Computed values

| formula | symmetry | case | expt. | method | remark | volume [Å³/atom] |
|---|---|---|---|---|---|---|
| AuSbSn | No. 156 | - | - | PET-MAD-S 1.6 (machine-learned potential) | - | 25.4 |
| BaTi2Ir2 | I4/mmm | - | - | r2SCAN meta-GGA | - | 21.3 |
| CaFeO2 | P4/mmm | - | volume = 12.69 Å³/atom (diffraction) | r2SCAN+rVV10 | - | 11.7 |
| Br$_{2}$PtTe | No. 11 | - | - | r2SCAN+rVV10 | - | 28.6 |
| CNNb$_{2}$Ta$_{2}$ | No. 156 | biaxially strained by +1% in the (11$\bar{2}$0) plane | - | r2SCAN meta-GGA | - | 13.9 |
| MnCo | Pmma | -0.5% biaxial strain in the (001) plane | - | HSE06 hybrid DFT | - | 9.8 |
| Cd$_{3}$Mg$_{3}$Se$_{5}$Te | No. 156 | - | - | MACE-MPA-0 (machine-learned potential) | - | 29.7 |
| MgSc$_{2}$ | No. 63 | - | - | r2SCAN+SOC | - | 23.9 |
| tetragonal BaO$_{4}$W | - | C2/c before relaxation | - | DFT-LDA | - | 15.9 |
| D022 TaAl3 | I4/mmm | - | volume = 15.75 Å³/atom (293 K, diffraction) | SCAN | - | 15.5 |
| MoCo | Pmma | - | - | rVV10 | - | 13.2 |
| Pt3Rh | Pm-3m | - | - | HSE12s+SOC | - | 14.6 |
| Th3P4 | R-3m | - | Th3P4 (I-43d): volume = 22.85 Å³/atom (diffraction) | GGA-PBEsol | - | 24.2 |
| NbRh | P2/m | at 9 GPa | NbRh (P4/mmm) at ambient pressure: volume = 15.38 Å³/atom (diffraction) | GGA-PBEsol | - | 14.8 |
| Mo$_{3}$Nb$_{5}$ | No. 123 | biaxially strained by +1% in the (100) plane | - | GGA-PBEsol | - | 16.8 |
| GeRu$_{3}$Si$_{2}$Ti$_{3}$ | No. 189 | - | - | GGA-PBEsol | - | 14.3 |
| Fr$_{2}$I$_{5}$MoO | No. 107 | - | - | GGA-PBEsol | not the ground state | 40.9 |
| AgHg$_{2}$InTe$_{4}$ | No. 121 | - | - | HSE06 hybrid DFT | - | 34.8 |
| Ba$_{2}$LaO$_{6}$Ta | No. 12 | at a pressure of 10 GPa | - | GGA-PBEsol | - | 14.8 |
| NbS$_{2}$Se$_{2}$W | No. 187 | - | - | GFN1-xTB (tight binding) | - | 17.4 |
| ordered In$_{0.2}$Ga$_{0.6}$Al$_{0.2}$N | No. 160 | - | - | HSE06 hybrid DFT | - | 12.0 |
| InGaBAlP4 | Pm | -1.2% uniaxial strain along [001] | - | HSE06 hybrid DFT | - | 19.1 |
| HfPdRhZn | No. 119 | - | - | SCAN | - | 15.1 |
| BIMg$_{2}$N$_{2}$ | No. 15 | - | - | SCAN+rVV10 | - | 16.2 |